We ran r²SCAN on tetragonal TiIr (-0.8% uniaxial strain along [110]) and found that its cell volume per atom is 14.8 Å3/atom. When unstrained TiIr (P4/mmm) is measured, the volume is 14.74 Å³/atom (diffraction). When YScSi (space group I4/mmm) is calculated with PET-OMat-S (machine-learned potential), the second-order elastic constant C44 is 43.67 GPa, the Poisson's ratio (Hill) is 0.229, the polycrystalline P-wave velocity is 5.775 km/s, the S-wave velocity of the polycrystalline material is 3.426 km/s and the Debye temperature derived from elastic moduli is 398.3 K. When W2Pt2AgAu (space group Imma) is calculated with r²SCAN, the ΔEf is -0.13 eV atom⁻¹. When Ti₅Al₂C₃ (space group R3̄m) is calculated with r²SCAN, the ΔEf is -0.88 eV atom⁻¹. We ran PBE0 on KYHfTiO₆ (space group F4̄3m) (at 4 GPa) and found that its calculated lowest direct bandgap is 4.569 eV. We ran rigid-ion Morse (force field) on Sr3TiSnO7 (space group I4mm) and found that its bulk modulus is 129 GPa. We ran GGA-PBEsol on Pb₃Sn₃S₄Se₂ (space group P3m1) (-2% uniaxial strain along [11-20]) and found that its E_strained − E_unstrained is 1.928 meV atom⁻¹ and its stress along the uniaxial loading direction (positive for tension) is -1.205 GPa. When MgZn2 (space group C2/c) is calculated with DFT-LDA, the density of states N(E) averaged over approximately EF ± 0.2 eV is 0.263 states/eV per atom.